First-principles data

- G-phase Ge7Ni16Ti6: DFT-PBE net spin moment 0.00 μB per atom
- BaO6SrZr2 in Pmm2: DFT-PBE calculated minimum direct band gap 3.510 eV
- FeGa3 in P4_2/mnm, +2% biaxial strain in the (001) plane, other dimensions held: DFT-r2SCAN nearest-neighbor distance averaged over all atoms 2.388 angstrom, shortest center-to-vertex distance in the Fe coordination polyhedron 2.378 angstrom, distance from iron to the furthest atom in its first coordination sphere 2.815 angstrom
- AgLi2Sn in F-43m, at 20 GPa: TPSS V/N 13.9 A^3/atom; vs measured: AgLi2Sn (F-43m) at ambient pressure: volume 17.58 Å³/atom (diffraction)